r2SCAN gives the (110) surface of Mg2CdTeSe2 (Cmc21) a surface energy of 0.37 J m-2.
r²SCAN+rVV10 predicts that AgAlTe₂ (I4̄2d, No. 122) has a minimum optical phonon frequency at q = 0 of 29 1/cm, a highest zone-centre vibrational frequency including the LO shift of 332 1/cm and an average frequency of the IR-active modes of 173 1/cm.
r²SCAN with the coupling to phonons predicts that Y2AlS (Cmcm) has a Sommerfeld coefficient γ (r2SCAN, SOC-corrected where applicable) of 7.16 mJ/(mol K²).
r2SCAN predicts that LaN₃V (P2₁/c, No. 14) (temperature: 300) has a LTC in the direction of easiest heat flow at room temperature from the phonon Boltzmann equation at the r2SCAN level of 5.16 W/(m·K), a direction-averaged phonon thermal conductivity of the isotopically pure crystal at room temperature from the Boltzmann transport equation with r2SCAN of 4.32 W/(m·K), a fractional four-phonon contribution to the inverse lifetime of heat-carrying phonons at room temperature from Boltzmann transport theory at the r2SCAN level of 4.7 %, a mean free path above which phonons carry half of the heat at room temperature (Boltzmann transport, r²SCAN) of 47.2 nm, a lattice thermal conductivity κ_a at room temperature from r2SCAN BTE calculations of 4.42 W/(m·K) and a component of the lattice thermal conductivity tensor along b at room temperature (DFT-r2SCAN, BTE) of 3.62 W/(m·K).
r2SCAN gives Hf₂OZr(021) surface (Cc, No. 9) a surface energy of 1.93 J m-2.
r2SCAN predicts that IrNiZr(100) surface (Imma, No. 74) (NSP calculation) has a WF of 4.30 eV.
r2SCAN predicts that Zn2NI (Pnma) has a computed energy gap of 2.31 eV.
PBEsol gives testibiopalladite (PdSbTe) a net magnetic moment μ of 0.00 μB per atom.
r²SCAN, of the electrons alone, at long wavelengths gives Br₅CsHg₂ (P2₁/m, No. 11) an optical anisotropy Δn of 0.218 and an optical index n of 1.978.
AMSET without the carriers' screening of phonons (r²SCAN's bands fitted to HSE06's, with spin-orbit coupling) gives ordered Cd₀.₂Zn₀.₈Se₀.₈S₀.₂ (Imm2, No. 44) a polar optical phonon (POP) fraction of intrinsic electron scattering at 600 K of 97 %, an AMSET peak σS² along the most favourable axis divided by σS² along the least favourable axis at equal n-type doping and 600 K of 1.0, an AMSET-calculated best-axis power factor (PF) at 600 K, maximized over electron concentration of 4.1 μW/(cm K²), an electrical conductivity at an electron concentration of 10¹⁹ cm⁻³ and 600 K (AMSET) of 156 S/cm and an electron drift mobility μ computed using AMSET at a carrier density of 10¹⁹ cm⁻³ and 600 K of 98 cm²/Vs.
r2SCAN predicts that GaLa₃O₆ (Cmc2₁, No. 36) has an atomic volume of 15.8 A^3/atom.
r2SCAN predicts that zinc-blende CdS has an electronic part of the relative permittivity at the r²SCAN level of 5.49. Experimentally, it has an electronic permittivity of 5.27 (zincblende).
r2SCAN predicts that the (010) surface of Sr2Bi4Ti5O18 (Aea2) has a surface energy of 0.83 J m-2.
r2SCAN gives Bi4O4Se3 (Cm) a net magnetic moment μ of 0.00 μB per atom.
r2SCAN gives B₃C₄Tm₄ (P1̄, No. 2) a ρ of 8.84 g/cm3, a formation energy with respect to competing phases of -12 meV atom⁻¹ and a density of states at the Fermi level of 0.15 per eV per atom.
HSE06 gives KNbSe₂ (P6₃/mmc, No. 194) a computed energy gap of 1.23 eV.
r2SCAN predicts that Cu₄HfTe₄ (P4̄3m, No. 215) has an elastic shear modulus of 26 GPa and an E of 69 GPa.
r2SCAN predicts that tetragonal β-Bi₂O₃(101) surface has a surface energy of 0.37 J m-2.
r2SCAN predicts that Ga₂Mg (Pbam, No. 55) has an atomic volume of 18.5 A^3/atom. As measured, Ga2Mg (P63/mmc) has a volume of 19.01 Å³/atom (diffraction).
HSE06 with spin-orbit coupling gives HfO₄Sn (Cmmm, No. 65) a computed energy gap of 4.12 eV.
r²SCAN+rVV10 predicts that Al₂Pd₅Y (I4/mmm, No. 139) has a computed energy gap of 0.00 eV.
r2SCAN gives Be₃HgTe₄ (P4̄3m, No. 215) an atomic volume of 25.6 A^3/atom.
r2SCAN gives FeGaV₄ (C2/m, No. 12) a highest magnetic moment on any atom of 2.37 μ_B, a saturation magnetization of 0.20 T, an absolute spin polarisation at the Fermi level of 10 % and a ferromagnetic stabilization energy relative to the lowest competing magnetic order of 8 meV per magnetic atom.
r2SCAN predicts that Mg4In5Al (P4/m) has an rms group velocity of electrons at the Fermi energy of 11.84 10⁵ m/s, a Drude plasma frequency for E ∥ a of 7.80 eV, a plasma frequency for light polarized along b of 7.80 eV and a plasma frequency along the c axis of 7.80 eV.
r²SCAN+rVV10 predicts that AgGaSSe(110) surface (Cc, No. 9) has a surface energy of 0.53 J m-2.
r2SCAN gives Al₁₁S₁₆(001) surface (P4̄m2, No. 115) a WF of 3.57 eV.
r2SCAN predicts that CaNb2O4 (Pbcm) (temperature: 300) has a c-axis phonon thermal conductivity κ_ph at room temperature (Boltzmann transport equation, r²SCAN meta-GGA) of 4.96 W/(m·K).
r2SCAN gives Ag₂CdSSe₃Si(120) surface (Pmn2₁, No. 31) a surface energy of 0.22 J m-2.
Boltzmann equation in the hybrid HSE06, with Sr's mass set to 40.1 predicts that Sr3Al3NbSi2O14 (P321) (temperature: 300, mass of: Sr, mass: 40.1) has a relative coherence contribution to the lattice thermal conductivity at room temperature (BTE, HSE06, mass of one element modified) of 24.01 %, a proportion of heat-carrying phonon scattering due to 4-phonon interactions at room temperature (Peierls-Boltzmann equation, HSE06 hybrid functional, one element assigned a different mass) of 13.1 %, a MFP above which phonons carry half of the heat at room temperature (HSE06 Boltzmann transport, mass of one element altered) of 7.7 nm, a lattice thermal conductivity along the a axis at room temperature from the Boltzmann transport equation using HSE06, with the mass of one element altered of 2.51 W/(m·K), a b-axis lattice thermal conductivity κ_lat at room temperature with mass substitution on one element (HSE06, phonon BTE) of 2.51 W/(m·K) and a κ_ph parallel to c at room temperature from the Peierls–Boltzmann equation at the HSE06 level, with one element assigned a different mass of 3.47 W/(m·K).
Meep, on r²SCAN predicts that Al₅Cu₂Hf (I4/mmm, No. 139) has an image contrast of the mask's dense lines of 91.6 % and a mask-induced best-focus difference between two pitches of 14.4 nm.
HSE06 predicts that chalcopyrite BeP₂Si has a net magnetic moment μ of 0.00 μB per atom.
r²SCANh gives BaO₄Sm₂ (Pnma, No. 62) an ε_inf of 3.97, a minimum optical phonon frequency at q = 0 of 49 1/cm and a highest zone-centre vibrational frequency including the LO shift of 583 1/cm.